Calculated properties

## sodium lanthanum titanium oxide (NaLaTi₂O₆) (space group I-42m)
DFT (PBEsol) results
volume: 11.5 Å³ per atom

## scandium indium oxide (ScInO₃) (space group R3c)
r2SCAN+D3(BJ)-ATM results
volume: 12.2 Å³ per atom

## ordered Ge₀.₅Sn₀.₅O₂ (space group P2₁/c)
r2SCAN meta-GGA results
volume: 10.6 Å³ per atom

## aluminum tantalum oxide (AlTaO₄) (space group Cmc2₁), -0.75% biaxial strain in the (001) plane
DFT (PBEsol) results
volume: 11.8 Å³ per atom
expt.: unstrained AlTaO4 (C2/m): volume 11.73 Å³/atom (diffraction)

## diamond cubic Si (space group Fd-3m)
r2SCAN meta-GGA results
volume: 20.1 Å³ per atom
expt.: volume 20.02 Å³/atom (diffraction)

## ordered Si₀.₅Sn₀.₅ (space group R3m), -1.5% biaxial strain in the (0001) plane
DFT (PBEsol) results
volume: 26.2 Å³ per atom

## strontium vanadium rhenium oxide (Sr₂VReO₆) (space group Fm-3m)
AM05 results
volume: 11.7 Å³ per atom

## Ge1 Pb1 S1 Se1 (space group Pmm2)
PET-OMat-S (machine-learned potential) results
volume: 26.7 Å³ per atom